Computed values

When Mg2HfZn6 [P6/mmm, hexagonal] is calculated with BEEF-vdW, the volume is 17.3 Å^3/atom.

When NbNi4Ga [P-1] is calculated with BEEF-vdW, the volume is 12.7 Å^3/atom.

We ran SevenNet-l3i5 (machine-learned potential) on Mg5NbO6 [C2/m, monoclinic] and found that its volume is 10.1 Å^3/atom.

We ran vdW-DF3-opt1 on trigonal silver fulminate (AgNCO) [R-3] and found that its volume is 16.0 Å^3/atom. In the lab, it shows a volume of 16.27 Å³/atom (diffraction).

We ran PBEsol on CaAg2SiSe4 [I222, orthorhombic] and found that its volume is 23.3 Å^3/atom.

We ran GAM on Tl2SnTe [I-42d, tetragonal] and found that its volume is 45.4 Å^3/atom.

We ran MACE-MPA-0 (machine-learned potential) on TeSeO4 [Ima2, orthorhombic] and found that its volume is 16.9 Å^3/atom. In experiments on TeSeO4 (P1), the volume is 15.14 Å³/atom (diffraction).

When SrCaBr4 [P2/m, monoclinic] is calculated with MACE-MPA-0+D3(BJ) (machine-learned potential), the volume is 34.6 Å^3/atom.